Task: estimate the PET-OMAD-S (machine-learned potential) result for AlCuNi [P3m1] (+3.6% biaxial strain in the (10-10) plane).
Answer: volume 12.5 Å³ per atom

Q: What does DFT-PBE give for CaMg4Y [P-6m2] (-1.6% biaxial strain in the (0001) plane) (remark: doubtful: it includes the strain energy of another functional's geometry)?
A: The energy relative to the unstrained cell is 7.351 meV/atom.

Task: estimate the DFT-PBE result for Re3S3Sb2 [P-62m] (remark: doubtful: it includes the strain energy of another functional's geometry).
Answer: formation energy 0.42 eV per atom

Task: estimate the GFN1-xTB (tight binding) result for GeHfN8Si4 [Pm] (+0.75% uniaxial strain along [010]).
Answer: energy relative to the unstrained cell 0.572 meV/atom and uniaxial stress, positive in tension 2.005 GPa

Q: What does DFT-PBEsol give for Al5NbTi2 [Pmm2]?
A: The lattice constant a is 3.880 Å, the lattice constant b is 3.998 Å, the lattice constant c is 8.116 Å, the density is 4.267 g/cm³ and the mean distance to the nearest neighbour is 2.738 Å.

Q: What does DFT-PBEsol give for Ce2Zn17 [R-3m] (remark: doubtful: it includes the strain energy of another functional's geometry)?
A: The formation energy is -0.21 eV per atom.

Q: What does DFT (r2SCAN) give for rock salt lead monotelluride [Fm-3m] (+2.4% uniaxial strain along [001])?
A: The volume is 35.5 Å³ per atom.
Experimentally, unstrained PbTe (Fm-3m) has a volume of 33.60 Å³/atom (diffraction).

Task: estimate the DFT-PBEsol result for ordered CuS0.5Te0.25Se0.25 [P-6m2] (remark: doubtful).
Answer: lattice constant c 11.15 Å

Q: What does DFT-PBE give for ordered MgSn0.5Si0.5O3 [R3] (+3% biaxial strain in the (0001) plane) (remark: doubtful)?
A: The hole mass (harmonic mean over directions) is 2.485 m_e.

Task: estimate the r²SCAN+rVV10 result for Be3CoO4 [I-42m].
Answer: volume 7.9 Å³ per atom

Task: estimate the DFT-PBEsol result for CuO3Zn2 [I-4m2] (remark: doubtful).
Answer: lattice constant c 13.74 Å

Q: What does PW91 give for Hf2V [P-3m1]?
A: The density of states within about 0.2 eV of the Fermi level is 1.022 states/eV per atom.

Q: What does PET-OMAD-S (machine-learned potential) give for AsSbSnZn [R3m] (+1% uniaxial strain along [1-100])?
A: The volume is 27.8 Å³ per atom.

Q: What does PBE+U give for CuO4RbV [P31c]?
A: The formation energy is -1.92 eV per atom.

Task: estimate the MACE-MPA-0 (machine-learned potential) result for cubic titanium(II) oxide.
Answer: formation energy -2.51 eV per atom
Experimentally, it has a formation enthalpy of -519.7 kJ/mol, or -2.693 eV/atom (cubic, 298 K).

Task: estimate the PBE+D3(BJ) result for ZrTiS4 [P-3m1] (+2.4% biaxial strain in the (0001) plane).
Answer: volume 20.7 Å³ per atom

Task: estimate the DFT-PBEsol result for ordered Li4Si0.5Ge0.5O4 [Amm2] (+0.8% uniaxial strain along [010]).
Answer: mean electron effective mass 0.63 electron masses

Task: estimate the DFT-PBE result for In4Ga4Se6TeS [Amm2] (+1% uniaxial strain along [010]).
Answer: longest distance from S to its first shell of neighbours 2.332 Å and mean transverse strain -0.243 %

Q: What does DFT-PBEsol give for ZnGeN2 [R3m] (+2% uniaxial strain along [0001])?
A: The volume is 11.7 Å³ per atom.
When unstrained ZnGeN2 (Pna21) is measured, the volume is 11.40 Å³/atom (diffraction).

Q: What does DFT-PBEsol give for AuPt [P-6m2] (+0.75% biaxial strain in the (0001) plane)?
A: The mean Fermi velocity is 6.889 10⁵ m/s, the energy relative to the unstrained cell is 1.911 meV/atom and the mean in-plane stress, positive in tension is 2.695 GPa.

Q: What does DFT-PBE give for SiV [F-43m]?
A: The volume is 21.1 Å³ per atom.

Q: What does hybrid DFT (HSE06) give for Al3GaIn2N6 [P31m] (P31m order with 33% unlike pairs) (remark: doubtful: it includes the strain energy of another functional's geometry)?
A: The energy relative to the P31m order with 67% unlike pairs is 13.93 meV/atom.

Q: What does DFT-PBE give for CoCO3 [R-3c]?
A: The volume is 9.5 Å³ per atom.
Experiment gives it a volume of 9.37 Å³/atom (diffraction).

Task: estimate the DFT-PBE result for ordered W0.5Mo0.5O3 [Imma] (remark: doubtful: it includes the strain energy of another functional's geometry).
Answer: formation energy -2.01 eV per atom

Task: estimate the optB88-vdW result for ScBiSe2Te [R3m].
Answer: lowest optical phonon at the zone centre (negative if imaginary) 44.52 cm⁻¹

Task: estimate the DFT-PBEsol result for α-quartz silicon(IV) oxide (-1% uniaxial strain along [0001]).
Answer: energy relative to the unstrained cell 0.503 meV/atom and uniaxial stress, positive in tension -0.911 GPa

Task: estimate the r²SCAN0 result for ordered PbZr0.5Ti0.5O3 [I4mm].
Answer: calculated smallest direct gap 4.990 eV

Task: estimate the DFT-PBE result for zirconium orthogermanate (ZrGeO4) [Cmmm].
Answer: hole mass (harmonic mean over directions) 1.708 m_e

Q: What does DFT-PBEsol give for ordered Sn0.2Si0.8C [P3m1] (+3% uniaxial strain along [11-20])?
A: The static dielectric constant is 11.4.

Task: estimate the DFT-PBEsol result for ordered Na0.5Li0.5AgIn2S4 [C2].
Answer: hole mass (harmonic mean over directions) 0.512 m_e

Q: What does DFT-PBEsol give for InSbS4 [Cmmm] (at 8 GPa)?
A: The longest distance from S to its first shell of neighbours is 2.545 Å and the change in volume is -9.444 %.

Task: estimate the DFT (r2SCAN) result for aluminium oxide (Al2O3) [Pna2_1] (+2% biaxial strain in the (001) plane).
Answer: mean electron effective mass 0.38 electron masses